Calculated properties

Formula  Symmetry  System  measured  Method  Remark  V/N [Å^3/atom]
monoclinic Gd3RbTl2S6  #12  -  -  SevenNet-l3i5 (machine-learned potential)  -  27.6
monoclinic MgCu2SiS2Se2  #5  -  -  r2SCAN  -  20.2
tetragonal BaMgAl3  #119  +2% [100] uniaxial strain  -  PBEsol+D3(BJ)  -  23.8
trigonal Ge5Si7  #156  -  -  LDA  -  20.4
cadmium telluride  -  -  volume = 34.01 Å³/atom (diffraction)  SCAN+rVV10  -  34.5
tetragonal Na2AlGaS4  #82  -  -  MS-PBEl  -  23.4
CaAg2Ge2  I4/mmm  +2% uniaxial strain along [110]  unstrained CaAg2Ge2 (I4/mmm): volume = 20.49 Å³/atom (diffraction)  WC  -  20.4
Ta2Ni  Fmmm  -  Ta2Ni (I4/mcm): volume = 15.69 Å³/atom (diffraction)  HSE06  -  15.4
tetragonal Ga2PBi  #122  -  -  MACE-MPA-0 (machine-learned potential)  -  26.1
tetragonal Sc3Al2N5  #139  -  -  PET-OMAD-S (machine-learned potential)  -  10.2
rhombohedral RbMg2BO3Br2  #155  -  -  PBEsol  -  24.0
hexagonal BaPt3Cu2  #191  -  -  MACE-MPA-0 (machine-learned potential)  -  18.6
Pb3Sn3S2Se4  P-3m1  +0.75% uniaxial strain along [1-100]  -  PBEsol  -  26.5
rutile HfO2  P42/mnm  -  HfO2 (P21/c): volume = 11.53 Å³/atom (diffraction)  HSE06  -  12.4
trigonal B2Al4P5As  #156  -0.75% (0001) biaxial strain  -  CHGNet 0.3.0 (machine-learned potential)  -  17.4
chalcopyrite AgGaS2  I-42d  +3% biaxial strain in the (110) plane  unstrained AgGaS2 (I-42d): volume = 21.15 Å³/atom (diffraction)  PET-OMat-S (machine-learned potential)  -  22.9
hexagonal ScVB4  #191  -  -  r2SCAN  -  8.8
monoclinic Sr2CaPbTe4  #10  +1.5% [001] uniaxial strain  -  PBEsol  -  34.5
tetragonal YRhSi  #129  -  -  r2SCAN+SOC  -  18.8
trigonal Ga2PAs  #156  +1% (0001) biaxial strain  -  WC  -  22.1
monoclinic Mg2CuInSe4  #8  -  -  MACE-MPA-0 (machine-learned potential)  -  26.2
rhombohedral B2NP  #160  -  -  SOGGA  -  8.6
orthorhombic Au3Pd  #25  -  -  MS-PBEl  -  16.4
rhombohedral CdLa2SiO6  #148  -  -  PBEsol  -  12.2
hexagonal Zr4C2SbS  #187  -  -  PBEsol  -  16.2
YMoN3  Ama2  -  -  r2SCAN  -  14.6
CsRbLi4BiSb  Pmm2  at 4 GPa  -  PBEsol+D3(BJ)  -  24.4
Si3C  R3m  at 10 GPa  -  r2SCAN  doubtful: the k-mesh, or the interpolation on it, may be too coarse  13.4
rhombohedral ZrNb2C2  #166  -  -  vdW-DF-cx  -  13.5
cubic ZrPt3  -  -  volume = 15.88 Å³/atom (diffraction)  r2SCAN  -  16.3
monoclinic PbCdSn2Se4  #12  +3% (010) biaxial strain  -  HSE06  -  28.0
monoclinic BaSr2Tl3S3Cl3  #8  -  -  PBEsol  -  30.9